Compound, Space group, Case, Theory, Remark, Result, measured
Bi2MgO6, #136, -, MACE-MPA-0 (machine-learned potential), -, cell volume per atom 13 Å3/atom, -
LaNb2O8Y, #5, -, SevenNet-l3i5 (machine-learned potential), -, cell volume per atom 14 Å3/atom, -
MoSn2, #180, +1.6% biaxial strain in the (0001) plane, SevenNet-l3i5 (machine-learned potential), doubtful: it relaxed to a cell whose proportions differ from the given one's by over 8%, lowest optical-branch frequency at the BZ center (negative for an imaginary mode) -97.64 cm-1, -
Bi2GeSb2Te7, #156, +3% biaxial strain in the (0001) plane, DFT-r2SCAN, doubtful: the gap is so narrow that the bands may be inverted, effective mass of electrons 0.15 m_0, -
sulphur (S), #65, -, BLYP, -, K_0 68 GPa, "S (orthorhombic, Fddd): bulk modulus 7.7 GPa"
MgZnO2, P3m1, at 4 GPa, PW91, -, cell volume per atom 12 Å3/atom, -
FePdNi2, R3m, -2% uniaxial strain along [0001], DFT-r2SCAN, -, lattice parameter along the a axis 2.622 angstrom; c-axis length 24.43 angstrom; mass density 9.579 g/cm3; mean NN distance 2.493 angstrom; shortest Pd–neighbor distance in the first coordination shell 2.620 angstrom; longest Pd–X distance (X = first-shell neighbor) 2.624 angstrom, -
CoCuNiPt, #47, +0.75% biaxial strain in the (100) plane, DFT-PBE, -, magnetic moment per atom 0.7 μB per atom, -
Co3PtRh, #160, "+1.6% biaxial strain in the (0001) plane, other dimensions held", DFT (LDA), -, magnetic moment per atom 1.1 μB per atom, -
Ag9CuIn2Sn4, #8, +1% uniaxial strain along [100], DFT (LDA), -, DOS within ~0.4 eV of E_F 0.289 states/eV per atom, -
H6Na2Pt, #225, +2% biaxial strain in the (001) plane, DFT-PBEsol, -, computed lowest direct band-gap energy E_dir 4.140 eV, -
Ag2Li, #189, -2.4% uniaxial strain along [1-100], RPBE, -, strain energy 2.072 meV per atom; uniaxial normal stress (compression negative) -1.286 GPa, -
AuBiLi2, #216, at 5 GPa, DFT-PBE, -, cell volume per atom 18 Å3/atom, AuBiLi2 (F-43m) at ambient pressure: volume 18.38 Å³/atom (diffraction)
beta-germanium(IV) nitride, #176, +2.4% uniaxial strain along [0001], PET-OMat-S+D3(BJ) (machine-learned potential), -, strain energy 7.909 meV per atom; uniaxial normal stress (compression negative) 8.269 GPa, -
B8 aluminum arsenide, -, -, DFT-r2SCAN, without LO-TO splitting, highest phonon wavenumber at q = 0 (without LO–TO splitting) 406 cm-1, "AlAs (zinc blende, F-43m): highest zone-centre phonon 363 cm⁻¹ (Raman)"
Hf2O8SnZr, #121, -, optB88-vdW, -, effective mass of electrons 0.92 m_0, -
zincblende lead(II) selenide, -, -, DFT (LDA), -, computed bandgap 0.3 eV, "PbSe (Fm-3m): band gap 0.28 eV (300 K, direct)"
AgCuI2, #166, -, DFT-PBEsol, -, ΔH_f -0.2 eV/atom, -
N2SrZn2, #10, -0.8% uniaxial strain along [100], PET-MAD-S 1.6 (machine-learned potential), -, cell volume per atom 15 Å3/atom, -
Se4SnV, #164, -, LDA (VWN), -, spin polarization P close to the Fermi level 62.73 %; largest local spin magnetic moment μ_spin 1.169 μB, -
Nb2Ru4TaTi, #38, -, MACE-MPA-0 (machine-learned potential), -, lowest optical-branch frequency at the BZ center (negative for an imaginary mode) 84.71 cm-1, -
O6Pb2SnTa, #123, -, DFT-PBE, -, DOS within ~0.2 eV of E_F 0.258 states/eV per atom, -
hafnium dioxide (HfO2), -, ultrathin sheet, WC, -, effective mass of electrons 1.40 m_0, -
Co4LuY, #216, -, DFT-PBE, -, ΔH_f -0.2 eV/atom, -